{"compound": "MnFe2Co(110) surface", "space_group": "#25", "system": "10.2 Å film", "method": "PBEsol", "density of states within about 0.2 eV of the Fermi level [states/eV per atom]": 1.174, "largest spin moment on one atom [μB]": 3.372}
{"compound": "ZrTiB4(11-20) surface", "space_group": "#191", "system": "6.2 Å film", "method": "GAM", "density of states within about 0.2 eV of the Fermi level [states/eV per atom]": 0.419}
{"compound": "SrLa5In4(110) surface", "space_group": "#123", "system": "5.5 Å film", "method": "optPBE-vdW", "density of states within about 0.2 eV of the Fermi level [states/eV per atom]": 1.191}
{"compound": "ScNiAl2", "system": "(001) surface slab, about 13 Å thick, with Ga for the outermost Al", "method": "HISS", "remark": "doubtful: the average over energy may be far from the value at the Fermi level itself, and can even change the other way", "density of states within about 0.2 eV of the Fermi level [states/eV per atom]": 0.359}
{"compound": "Sc3GaO(10-10) surface", "space_group": "#194", "system": "5.3 Å film", "method": "PBEsol", "remark": "doubtful", "density of states within about 0.2 eV of the Fermi level [states/eV per atom]": 0.798}
{"compound": "hafnium lead carbide MAX phase(11-20) surface", "system": "6.7 Å film", "method": "r2SCAN", "density of states within about 0.2 eV of the Fermi level [states/eV per atom]": 0.516}
{"compound": "BaGa2Al4", "system": "(110) film, about 9 Å thick (on the ordered crystal's own axes), with Ge for the outermost Ga", "method": "optB88-vdW", "remark": "doubtful", "density of states within about 0.2 eV of the Fermi level [states/eV per atom]": 0.259}
{"compound": "Ti4C2PSe(11-20) surface", "space_group": "#187", "system": "8.0 Å film", "method": "HSE06", "density of states within about 0.2 eV of the Fermi level [states/eV per atom]": 0.322}
{"compound": "Ti2Pt3(001) surface", "space_group": "#63", "system": "6.9 Å film", "method": "PBEsol", "density of states within about 0.2 eV of the Fermi level [states/eV per atom]": 0.680}
{"compound": "NbTe2 (niobium ditelluride)", "space_group": "#194", "system": "ultrathin sheet, 3 layers", "method": "LDA (VWN)", "density of states within about 0.2 eV of the Fermi level [states/eV per atom]": 0.704}
{"compound": "Sn2SiGe2", "space_group": "C2/m", "method": "TM", "density of states within about 0.2 eV of the Fermi level [states/eV per atom]": 0.508}
{"compound": "Pt5Sn", "space_group": "#12", "method": "PBEsol", "density of states within about 0.2 eV of the Fermi level [states/eV per atom]": 0.816, "shear modulus (Hill average) [GPa]": 53.71, "Young's modulus (Hill average) [GPa]": 150.2, "Poisson's ratio (Hill average)": 0.398, "longitudinal speed of sound in a polycrystal [km/s]": 4.065, "transverse speed of sound in a polycrystal [km/s]": 1.670}
{"compound": "Ti2Ga3(110) surface", "space_group": "#83", "system": "8.8 Å film", "method": "BEEF-vdW", "density of states within about 0.2 eV of the Fermi level [states/eV per atom]": 0.904}
{"compound": "Sr2Cu2CoO2S2", "space_group": "#139", "measured": "ordered moment 3.81 μB (for Co, powder neutron diffraction)", "method": "LDA", "density of states within about 0.2 eV of the Fermi level [states/eV per atom]": 0.416, "spin polarisation near the Fermi level [%]": -68.97, "largest spin moment on one atom [μB]": 1.496}
{"compound": "AlCu(010) surface", "space_group": "#11", "system": "8.0 Å film", "method": "r2SCAN", "density of states within about 0.2 eV of the Fermi level [states/eV per atom]": 0.317}
{"compound": "Ca3Zn2Si4(110) surface", "space_group": "#12", "system": "7.7 Å film", "method": "r2SCAN+D4", "density of states within about 0.2 eV of the Fermi level [states/eV per atom]": 0.273}
{"compound": "CaMg5Sn6", "system": "(010) surface slab, about 14 Å thick ({110} on the underlying tetragonal axes), with Li for the outermost Mg", "method": "r2SCAN", "remark": "doubtful", "density of states within about 0.2 eV of the Fermi level [states/eV per atom]": 0.325}
{"compound": "C54 titanium digermanide", "method": "r2SCAN", "density of states within about 0.2 eV of the Fermi level [states/eV per atom]": 0.335}
{"compound": "BaTaSe3", "space_group": "#194", "method": "GAM", "density of states within about 0.2 eV of the Fermi level [states/eV per atom]": 0.409}
{"compound": "VFeSb", "space_group": "#194", "method": "PBEsol", "density of states within about 0.2 eV of the Fermi level [states/eV per atom]": 1.389, "spin polarisation near the Fermi level [%]": 12.39, "largest spin moment on one atom [μB]": 0.330}
{"compound": "Sn2HgBi2(100) surface", "space_group": "#127", "system": "12.9 Å film", "method": "optB86b-vdW", "density of states within about 0.2 eV of the Fermi level [states/eV per atom]": 0.308}
{"compound": "Ni5Ga4Al(110) surface", "space_group": "#123", "system": "6.1 Å film", "method": "HSE06", "density of states within about 0.2 eV of the Fermi level [states/eV per atom]": 0.406}
{"compound": "SrMgGe3(001) surface", "space_group": "#63", "system": "8.1 Å film", "method": "r2SCAN", "density of states within about 0.2 eV of the Fermi level [states/eV per atom]": 0.285}
{"compound": "KTiS2", "space_group": "#160", "method": "OFR2", "density of states within about 0.2 eV of the Fermi level [states/eV per atom]": 0.751, "mean Fermi velocity [10⁵ m/s]": 2.613}
{"compound": "BaZn3Ga(100) surface", "space_group": "#107", "system": "6.7 Å film", "method": "r2SCAN+D3(BJ)-ATM+SOC", "remark": "doubtful", "density of states within about 0.2 eV of the Fermi level [states/eV per atom]": 0.593}
{"compound": "Y8Ti", "system": "(100) surface slab, about 10 Å thick ({110} on the underlying cubic axes)", "method": "HSE06", "density of states within about 0.2 eV of the Fermi level [states/eV per atom]": 1.236}
{"compound": "La2GaAl5", "space_group": "#38", "method": "rev-vdW-DF2", "remark": "doubtful", "density of states within about 0.2 eV of the Fermi level [states/eV per atom]": 0.290}
{"compound": "Au2Al", "space_group": "#36", "method": "r2SCAN", "density of states within about 0.2 eV of the Fermi level [states/eV per atom]": 0.257}
{"compound": "Mn3Ga4(10-11) surface", "space_group": "#166", "system": "10.6 Å film", "method": "HSE06", "density of states within about 0.2 eV of the Fermi level [states/eV per atom]": 0.315, "spin polarisation near the Fermi level [%]": -4.36, "largest spin moment on one atom [μB]": 4.282}
{"compound": "ZrTiN(010) surface", "space_group": "#12", "system": "9.5 Å film", "method": "WC", "density of states within about 0.2 eV of the Fermi level [states/eV per atom]": 0.907}
{"compound": "half-Heusler HoAuPb", "method": "r2SCAN", "density of states within about 0.2 eV of the Fermi level [states/eV per atom]": 2.587, "mean Fermi velocity [10⁵ m/s]": 0.841, "spin polarisation near the Fermi level [%]": -87.00, "largest spin moment on one atom [μB]": 3.583}
{"compound": "Sc3CuAl2", "system": "(101) surface slab, about 12 Å thick ({310} on the underlying cubic axes), with Mg for the outermost Al", "method": "HSEsol", "density of states within about 0.2 eV of the Fermi level [states/eV per atom]": 0.575}